First-principles data

Formula & Symmetry & Case & Method & Remark & Atomic volume [Å³ per atom] & experiment \\
\hline
Fe & Fm$\bar{3}$m & - & r²SCAN & doubtful & 9.9 & Fe (Im-3m): volume 11.84 Å³/atom (diffraction) \\
Ge$_2$SiC & Pmm2 & pressure: 2.5 GPa & PET-OMat-S (machine-learned potential) & - & 16.6 & - \\
ZnSiN$_2$ & P3m1 & -1% axial strain in the [0001] direction & GGA-PBE & - & 10.7 & - \\
CuBr & P6$_3$/mmc & - & GFN1-xTB (tight binding) & - & 22.6 & CuBr (F-43m): volume 23.09 Å³/atom (diffraction) \\
rhombohedral Bi & R-3m & - & rSCAN & - & 36.8 & volume 35.39 Å³/atom (diffraction) \\
CdI2-type SnSe$_2$ & - & +2% axial strain in the [1$\bar{1}$00] direction & PET-MAD-S 1.6+D3(BJ) (machine-learned potential) & - & 26.3 & unstrained SnSe2 (P-3m1): volume 25.64 Å³/atom (diffraction) \\
SnGeSi$_2$O$_8$ & Pm & - & PET-OMAD-S (machine-learned potential) & - & 9.3 & - \\
Hf$_3$ZrO$_8$ & Cmmm & pressure: 2.5 GPa & GGA-PBE & - & 10.8 & - \\
Tl$_2$Cu$_2$Cl$_3$Br$_3$ & Cm & - & DFT-LDA & - & 22.5 & - \\
Ga-I & - & (001)-plane biaxial strain: -3% & GGA-PBEsol & - & 18.7 & unstrained Ga (Cmce): volume 19.59 Å³/atom (diffraction) \\
NiCu2 & Fm-3m & - & DFT-LDA & - & 12.5 & - \\
Pb$_3$ZrHf$_2$O$_9$ & P4/mmm & pressure: 2.5 GPa & PET-MAD-S 1.6 (machine-learned potential) & - & 14.0 & - \\